* LaMnAsO6 (P312): GGA-PBEsol lowest optical phonon at the zone centre (negative if imaginary) 119.8 cm⁻¹
* Co3Al (Fm-3m): PBEsol+SOC magnetic moment 1.00 μB/atom
* YCu2Ag2Zn2 (Imm2): r2SCAN+rVV10 density of states within about 0.4 eV of the Fermi level 0.406 states/eV per atom, energy of mixing from YCu4Zn2 and YAg4Zn2 in the I4/mmm structure 30.63 meV/atom
* Co1 Ge2 Ir1 (Pmn2_1, no. 31), uniaxial strain ∥ [010]: -2%: HSE (remark: doubtful: it relaxed to a cell whose proportions differ from the given one's by over 8%; without LO-TO splitting) highest zone-center phonon 301 cm-1
* As2 Ba1 Cd1 Sr1 (Cmc2_1, no. 36), -3% biaxial (001) strain at constant perpendicular cell length: r²SCAN computed band gap 1.03 eV
* Al2 As3 Bi1 Ga2 (R3m, no. 160): HSE (remark: doubtful: it includes the strain energy of another functional's geometry) formation energy -0.37 eV/atom
* In1 Ni1 Ti1 Zn1 (F-43m, no. 216): SCAN density of states within about 0.2 eV of the Fermi level 0.482 states/eV per atom, mean Fermi velocity 4.245 10⁵ m/s
* C1 N2 Ta3 Zr3 (P3m1, no. 156): r2SCAN-L formation energy -0.96 eV/atom
* Co1 Cu4 Ni1 (P4/mmm, no. 123): r2SCAN+rVV10 density of states within about 0.4 eV of the Fermi level 0.676 states/eV per atom, spin polarisation near the Fermi level -21.52 %, largest spin moment on one atom 1.921 μB
* O8 Si3 Ti1 (Pmmm, no. 47): GGA-PBEsol volume 8.5 Å³/atom
* rutile ruthenium dioxide: DFT-LDA volume 10.1 Å³/atom [experimental value: volume = 10.46 Å³/atom (diffraction)]
* Co1 Hf1 Ni1 Sc1 (Amm2, no. 38): r²SCAN density of states within about 0.2 eV of the Fermi level 0.754 states/eV per atom, mean Fermi velocity 3.147 10⁵ m/s
* Ga2O3 (gallium oxide) (Pbcn, no. 60), uniaxial strain ∥ [001]: +1%: GGA-PBEsol energy relative to the unstrained cell 0.803 meV/atom, uniaxial stress, positive in tension 2.701 GPa
* LiCaAs (P4/nmm): GGA-PBEsol (remark: doubtful) hole mass (harmonic mean over directions) 2.337 m_e
* W2Ru3Ag3 (Amm2): SCAN+rVV10 density of states within about 0.2 eV of the Fermi level 0.558 states/eV per atom
* ordered CaPd2Si0.5Ge0.5Sb (Amm2, no. 38): GGA-PBEsol computed band gap 0.00 eV